Simulation summary

BiIn2Te4 (space group P4/nnc) | HSE06 hybrid DFT | calculated minimum direct band gap 1.61 eV | calculated band-gap energy (incl. SOC) 1.22 eV | calculated spin-orbit-corrected direct band-gap energy 1.31 eV
SrGeV2O8 (space group C2/c) | HSE06 hybrid DFT | calculated minimum direct band gap 4.96 eV | calculated band-gap energy (incl. SOC) 4.73 eV
Cd2Os2O7 (space group Fd-3m) | HSE06 hybrid DFT | calculated minimum direct band gap 1.67 eV; vs lab value: smallest direct gap = 0.16 eV (pyrochlore, 0 K, optical conductivity)
C20H15N3O2 (space group P-1) | r²SCAN+rVV10 | calculated minimum direct band gap 2.54 eV
Tl2S5 (space group P212121) | HSE06 hybrid DFT | calculated minimum direct band gap 2.55 eV | calculated band-gap energy (incl. SOC) 2.29 eV | calculated spin-orbit-corrected direct band-gap energy 2.38 eV; vs lab value: Tl2S5 (phase not stated): band gap = 1.5 eV
CaPuO2(SeO3)2 (space group P-1) | r²SCAN+U | calculated minimum direct band gap 1.58 eV | calculated band-gap energy (incl. SOC) 1.53 eV
YAgMo2O8 (space group P-1) | HSE06 hybrid DFT | calculated minimum direct band gap 3.36 eV | calculated band-gap energy (incl. SOC) 3.06 eV
Li5V2N5 (space group C2/m) | HSE06 hybrid DFT | calculated minimum direct band gap 2.73 eV | calculated band-gap energy (incl. SOC) 2.34 eV
Nd4V5Si4O22 (space group P-1) | HSE06 hybrid DFT (remark: 4f levels left out) | calculated minimum direct band gap 1.28 eV
Pb6CdTeO10 (space group C2221) | HSE06 hybrid DFT | calculated minimum direct band gap 3.24 eV | calculated band-gap energy (incl. SOC) 2.93 eV | calculated spin-orbit-corrected direct band-gap energy 3.12 eV
Li2FeSnO4 (space group C2/c) | r²SCAN+U | calculated minimum direct band gap 1.70 eV | calculated band-gap energy (incl. SOC) 1.70 eV
HgGa2I2 (space group R-3m) | HSE06 hybrid DFT | calculated minimum direct band gap 1.78 eV | calculated band-gap energy (incl. SOC) 0.37 eV | calculated spin-orbit-corrected direct band-gap energy 1.61 eV
Ba2PoF8 (space group Imm2) | HSE06 hybrid DFT | calculated minimum direct band gap 6.61 eV | calculated band-gap energy (incl. SOC) 5.19 eV | calculated spin-orbit-corrected direct band-gap energy 5.24 eV
Cs2ZrGe3O9 (space group P63/m) | HSE06 hybrid DFT | calculated minimum direct band gap 5.81 eV | calculated band-gap energy (incl. SOC) 5.65 eV
C15H18BrNO3 (space group P21) | HSE06 hybrid DFT | calculated minimum direct band gap 3.87 eV | calculated band-gap energy (incl. SOC) 3.82 eV
AgIrAsO6 (space group P-31c) | HSE06 hybrid DFT | calculated minimum direct band gap 0.26 eV